Calculated properties

β-Ga2O3 (C2/m); vdW-DF2; calculated band gap: 1.57 eV [experimental value: band gap 4.9 eV (monoclinic)]
orthorhombic Cr7C3; r2SCAN0; formation energy: 0.29 eV per atom [experimental value: formation enthalpy -149.2 kJ/mol (298 K, adiabatic oxygen combustion calorimetry)]
CeRu2Si2 (I4/mmm); r2SCAN+D4; volume: 17.0 Å³ per atom [experimental value: volume 17.15 Å³/atom (diffraction)]
CeCoIn5 (P4/mmm); vdW-DF3-opt2; lattice constant a: 4.591 Å; lattice constant c: 7.504 Å [experimental value: a = 4.601, c = 7.54 Å (tetragonal)]